alpha-TiNI [Pmmn]
functional: PBE+D3(BJ)
average volume per atom: 20.4 Å^3/atom
lab value: volume = 20.68 Å³/atom (diffraction)

Cd3Hg2Se2Te3 [Cm], neutral Te-on-Se antisite (next to 4 Cd), 30-atom cell, from the pure elements
functional: PET-OMat-S (machine-learned potential)
defect formation energy: 0.25 eV

wolframite-type NbScO4, (001) surface plane, film 10.1 angstroms in thickness
functional: r2SCAN+rVV10
theoretical minimum vertical band gap: 3.462 eV
lab value: NbScO4 (P2/c): optical gap = 4.8 eV (from a fit with excitons, not a Tauc plot, at room temperature, by diffuse reflectance, on a powder)

WNb2CN2 [P3m1], (11-20) surface plane, film 5.9 angstroms in thickness
functional: r2SCAN
remark: doubtful: it includes the strain energy of another functional's geometry
E_surf: 3.28 J/m^2

WSe2, neutral Se on the W site (SeW) in a sheet, 36-atom host supercell
functional: PW91
electron affinity (EA): 4.52 eV

Al4P3Sb [R3m], Ge substituting for P (site 1 of 3), 1 in 12
functional: PBE
remark: doubtful
net μ_spin per cell: 0.015 Bohr magnetons
highest spin magnetic moment among all atomic sites: 0.001 Bohr magnetons

hcp Al [P63/mmc], (10-10) surface, 4.9 Å film
functional: PBE
vacuum work function: 4.12 eV
lab value: Al (phase not stated): work function = 4.25 eV (vacuum work function)

CdZn2SeTe2 [P3m1]
functional: GLLB-SC
theoretical band gap: 0.72 eV

Co2C [Pnnm], (100) surface plane, film 10.8 angstroms in thickness
functional: r2SCAN
electronic density of states near the Fermi level (within about 0.2 eV): 0.670 states/eV per atom
spin polarization ratio near the Fermi energy: -45.14 %
highest spin magnetic moment among all atomic sites: 1.299 Bohr magnetons

MnP-type PtSi, (001) surface plane, film 6.0 angstroms in thickness
functional: PET-OMat-S (machine-learned potential)
E_surf: 1.24 J/m^2

Ta2LiNaO6 [R32]
functional: PBEsol
theoretical band gap: 2.96 eV

Ti2ZrBa3O9 [Amm2], neutral Ba monovacancy (VBa) (site 1 of 2), relative to the pure elements, supercell of 30 atoms
functional: PBEsol
defect formation energy: 9.00 eV